## GaAgZr4 in I422, no. 97
PET-OMat-S (machine-learned potential) results
cell volume per atom: 21 Å³ per atom

## ordered Ba0.5Ca0.5Si2 in C2221, no. 20
SCAN results
DOS near E_F (about ±0.4 eV): 0.169 states/eV per atom

## Au2WNb in Pmmm, no. 47
DFT-PBEsol results
formation energy: 0.1 eV per atom

## HgFeZr2 in P4/mmm, no. 123
DFT-PBEsol results
mass per unit volume: 9.998 g/cm³
avg. NN distance r_NN: 2.804 Å
length of lattice vector a: 3.169 Å
length of lattice vector c: 7.258 Å
average nearest-neighbor distance at the 8-coordinate Fe site: 2.717 Å

## LiRbTe in F-43m
PET-OMAD-S (machine-learned potential) results
remark: doubtful: the cell is unstable against strain in DFT
elastic stiffness c11: 24.94 GPa
elastic stiffness c12: 11.56 GPa
elastic stiffness c44: -24.93 GPa

## SnH3Cl in Cmc21, no. 36, at p = 4 GPa
PET-OMAD-S+D3(BJ) (machine-learned potential) results
cell volume per atom: 13 Å³ per atom

## SnCuNi2 in I4/mmm, no. 139, biaxially strained by -2% in the (001) plane
DFT-PBEsol results
cell volume per atom: 13 Å³ per atom
lab value: unstrained SnCuNi2 (Fm-3m): volume 13.05 Å³/atom (diffraction)

## MnCaSi2O6 in R-3, no. 148, ε_[11-20] = -1%, uniaxial
DFT-HSE06 results
cell volume per atom: 13 Å³ per atom
lab value: unstrained MnCaSi2O6 (C2/c): volume 11.48 Å³/atom (diffraction)

## GaCsNH in P3m1, no. 156
PET-OMat-S (machine-learned potential) results
formation energy: -0.1 eV per atom

## Cu2SiS3 in Cmc21
SevenNet-l3i5 (machine-learned potential) results
remark: without LO-TO splitting
top zone-centre optical mode: 523 cm⁻¹

## PbMgF6 in Fm-3m, no. 225
r2SCAN+rVV10+SOC results
remark: doubtful
hole effective mass (harmonic mean over directions): 2.988 m_0

## ordered CuTa0.75Nb0.25O3 in C2, no. 5
MACE-MPA-0 (machine-learned potential) results
cell volume per atom: 15 Å³ per atom

## B3N2As in P3m1, at 6 GPa
rev-vdW-DF2 results
DOS near E_F (about ±0.2 eV): 0.084 states/eV per atom

## Ta2HfW5 in Pmm2
PET-OMAD-S (machine-learned potential) results
formation energy: 0.1 eV per atom

## ordered In0.25Al0.75Sb in Pmm2, no. 25, under uniaxial strain of +1.6% in the [100] direction, other dimensions fixed
DFT-r2SCAN results
static relative permittivity: 13

## RhW4 in R-3m, no. 166
PBEsol+DMFT results
largest long-lived d-shell local moment in the paramagnetic state: 0.148 Bohr magnetons
largest instantaneous d-shell magnetic moment: 1.299 Bohr magnetons
effective mass enhancement: 1.054

## PdMn7 in Fm-3m, -1% biaxial strain in the (001) plane
DFT-r2SCAN results
spin polarisation of the electronic states near the Fermi level: -60.15 %
largest on-site spin moment: 3.851 Bohr magnetons

## Zn2InZr in I-4m2, no. 119
DFT-PBEsol results
cell volume per atom: 18 Å³ per atom

## ScKSe2 in P-3m1, no. 164
DFT-r2SCAN results
formation energy: -1.9 eV per atom

## ordered W0.75Mo0.25 in Pmm2, no. 25
DFT-PBEsol results
remark: doubtful
DOS near E_F (about ±0.2 eV): 0.362 states/eV per atom

## LaGe in Pnma
PET-OMAD-S (machine-learned potential) results
modulus of rigidity (Hill average): 26.63 GPa
VRH Young's modulus: 69.88 GPa
Poisson's ratio (Voigt–Reuss–Hill average): 0.312
longitudinal sound speed in the polycrystalline material: 3.802 km s⁻¹
transverse sound velocity v_t of the polycrystalline aggregate: 1.988 km s⁻¹
Debye temperature from elastic constants: 223.3 K

## Y2AsTe in R-3m, no. 166
PET-MAD-S 1.6 (machine-learned potential) results
formation energy: -1.8 eV per atom

## ordered Mg0.25Cd0.75S0.5Te0.5 in Cm, no. 8
DFT-PBEsol results
remark: doubtful
orientationally averaged electronic relative permittivity ε_r,∞: 7.034
long-wavelength index of refraction (isotropic average): 2.652

## Ca3PBr3 in Pm-3m, no. 221
PET-MAD-S 1.6 (machine-learned potential) results
remark: without LO-TO splitting
top zone-centre optical mode: 226 cm⁻¹

## VWAgPt in Pmmm
HSE12s results
cell volume per atom: 15 Å³ per atom

## PtAgYb2Sb2 in P-4m2, no. 115
LAK results
remark: doubtful
DOS near E_F (about ±0.4 eV): 0.405 states/eV per atom

## Zn2ZrY in Amm2, no. 38
DFT-HSE06 results
calculated E_g: 0.0 eV

## ordered Ba0.25Sr0.75S in Cmmm, no. 65
DFT-PBEsol results
Debye temperature from elastic constants: 309.3 K

## ordered Ca0.5Sr0.5Se0.5Te0.5 in R3m, no. 160
RPA@r2SCAN results
formation energy: -2.1 eV per atom

## Cu3AsS4 in P-43m, no. 215, biaxially strained by +1.6% in the (001) plane
rMS-RPBEl results
cell volume per atom: 19 Å³ per atom
lab value: unstrained Cu3AsS4 (Pmn21): volume 18.46 Å³/atom (diffraction)

## Ni4HfMg in F-43m, no. 216
DFT-PBEsol results
DOS near E_F (about ±0.2 eV): 0.694 states/eV per atom
modulus of rigidity (Hill average): 81.55 GPa
VRH Young's modulus: 211.6 GPa
elastic stiffness c11: 256.3 GPa
elastic stiffness c12: 133.2 GPa
elastic stiffness c44: 98.44 GPa

## BaSrIn2O6 in Fm-3m
SOGGA results
transverse sound velocity v_t of the polycrystalline aggregate: 2.846 km s⁻¹
Debye temperature from elastic constants: 388.7 K